formula & space group & case & measured & theory & remark & result \\
\hline
LiAgIn2Se2S2 & C2 & - & - & HSE06 & - & mean atomic volume 25.5 Å3/atom \\
InGaYP3 & P6_3mc & - & - & GAM & - & m_h* (harmonic average over directions) 0.375 m_0 \\
V2Mn3 & I4/mmm & - & - & AM05 & - & formation energy -0.20 eV per atom \\
Ti2Cr & Cmcm & at 4 GPa & - & r²SCAN & - & lowest zone-centre optic mode frequency (negative when imaginary) 118.0 1/cm \\
In2SeBr6 & I4/m & - & - & r²SCAN & - & calculated E_gap 1.59 eV \\
ordered RbNa0.5Li0.5ZnSe2 & C222 & - & - & vdW-DF2 & - & formation energy -1.11 eV per atom \\
Hf2Nb5 & R-3m & - & - & LDA & - & near-Fermi-level density of states (DOS, window half-width ≈ 0.2 eV) 1.563 states/eV per atom \\
RbAg2H3 & Immm & - & - & LDA & doubtful: it includes the strain energy of another functional's geometry & formation energy 0.01 eV per atom \\
BaGaAlSe4 & P4/nbm & -1.5% biaxial strain in the (001) plane & - & HSE06 & - & mean atomic volume 28.7 Å3/atom \\
SnHg2ZnS4 & I-42m & - & - & PBEsol & - & formation energy -0.32 eV per atom \\
La3Zn2 & I4/mmm & - & - & PBEsol & - & mean atomic volume 26.8 Å3/atom \\
α-GeTe & - & +3% uniaxial strain along [11-20] & - & r²SCAN & - & average Poisson strain -0.888 % \\
Sr2Ru2NiIrAs4 & C222 & - & - & PBEsol & - & mean atomic volume 19.1 Å3/atom \\
ordered In0.8Al0.2As & Imm2 & - & - & r²SCAN & - & average electron effective mass 0.04 m_0 \\
ordered Sn0.375Si0.625 & R3m & - & - & HSEsol & - & calculated E_g^dir 0.599 eV \\
SrAgPO4 & I-4 & on the lattice of CaAgPO4 & - & r²SCAN & - & calculated E_g^dir 3.138 eV \\
InAl3P2As2 & R3m & -1% biaxial strain in the (0001) plane & - & PBEsol & - & low-frequency dielectric constant 11.7 \\
half-Heusler TiPtGe & F-43m & +3% biaxial strain in the (110) plane & - & PBEsol & - & mean atomic volume 17.8 Å3/atom \\
rock-salt InP & - & - & InP (F-43m): volume 25.03 Å³/atom (diffraction) & LDA & - & mean atomic volume 19.8 Å3/atom \\
CuPbSeTe & Amm2 & - & - & optB88-vdW & - & near-Fermi-level density of states (DOS, window half-width ≈ 0.4 eV) 0.479 states/eV per atom \\
ordered LiMgSb0.5As0.5 & P4mm & - & - & PET-OMat-S (machine-learned potential) & - & formation energy -0.54 eV per atom \\
rock-salt InN & Fm-3m & -2.4% biaxial strain in the (110) plane, other dimensions held & - & HSE06 & - & lowest zone-centre optic mode frequency (negative when imaginary) 312.5 1/cm \\
NbRuRhCu & Pmmm & - & - & HSE06 & - & K_0 246 GPa \\
BaSr5S2Se4 & Cm & - & - & Hartree-Fock & doubtful: it includes the strain energy of another functional's geometry & mixing energy relative to Ba3SSe2 and Sr3SSe2 in the P-3m1 structure 10.06 meV atom⁻¹ \\
Ir2MnGa & P4/mmm & - & - & r2SCAN+SOC & - & near-Fermi-level density of states (DOS, window half-width ≈ 0.2 eV) 0.547 states/eV per atom; max. atomic spin moment m_s 3.846 μB; largest magnitude of the atomic orbital moment μ_L 0.044 μB \\
Y2SH4 & R-3m & - & - & DSH & - & calculated E_g^dir 2.568 eV \\
Li3SbSe2S2 & Fmm2 & - & - & PET-OMat-S+D3(BJ) (machine-learned potential) & - & S-wave velocity of the polycrystalline material 1.999 km/s; θ_D^el 236.5 K \\
KIrSe2 & P-3m1 & - & - & MACE-MPA-0 (machine-learned potential) & - & second-order elastic constant C44 18.19 GPa; Poisson's ratio ν_H in the Hill approximation 0.283; v_L (polycrystal) 3.649 km/s; S-wave velocity of the polycrystalline material 2.008 km/s; θ_D^el 231.3 K \\
Rb2NaGaI4 & P2/m & - & - & HSE03 & - & calculated E_gap 3.62 eV \\
CsKAuAs & P2_1/m & at 2 GPa & - & r²SCAN & - & lowest zone-centre optic mode frequency (negative when imaginary) 42.97 1/cm \\
BaMgTe2 & R3m & - & - & PBEsol & without LO-TO splitting & ω_max(Γ) 221 1/cm \\
ordered In0.5Ga0.5As0.75Sb0.25 & Amm2 & - & - & PBEsol & - & arithmetic mean of the Voigt and Reuss shear moduli 29.55 GPa; Young's modulus (Voigt–Reuss–Hill average) 75.49 GPa; Poisson's ratio ν_H in the Hill approximation 0.277; Vickers hardness predicted by an empirical model 4.462 GPa; v_L (polycrystal) 4.164 km/s; S-wave velocity of the polycrystalline material 2.312 km/s \\